Computed values

With SCAN, we obtain for 2H-zinc monosulfide (-0.5% biaxial strain in the (0001) plane) a volume per atom of 19.2 Å³ per atom. Experiment gives unstrained ZnS (P63mc) a volume of 19.81 Å³/atom (diffraction). Calculations on Al2Sc3YN6 (Cm) (-1% uniaxial strain along [001]) with DFT-PBE yield a volume per atom of 11.5 Å³ per atom. Calculations on ZrO2 (P42/nmc) (at 8 GPa) with PET-MAD-S 1.6 (machine-learned potential) yield a volume per atom of 10.8 Å³ per atom. Measurements on ZrO2 (P42/nmc) at ambient pressure find a volume of 11.13 Å³/atom (diffraction). With PET-OMat-S (machine-learned potential), we obtain for MoHfSi2C4 (P3m1) (-3% biaxial strain in the (0001) plane) a volume per atom of 11.9 Å³ per atom. With DFT-PBE, we obtain for AlNiLa2O6 (R-3) a volume per atom of 11.4 Å³ per atom. With DFT (LDA), we obtain for NbLaSr2O6 (P4/mmm) a volume per atom of 15.4 Å³ per atom. Calculations on PbSiO4 (I41md) with PBE+D3(BJ) yield a volume per atom of 11.1 Å³ per atom. Calculations on NbWSSe3 (P3m1) (+3% biaxial strain in the (0001) plane) with GFN1-xTB (tight binding) yield a volume per atom of 18.8 Å³ per atom.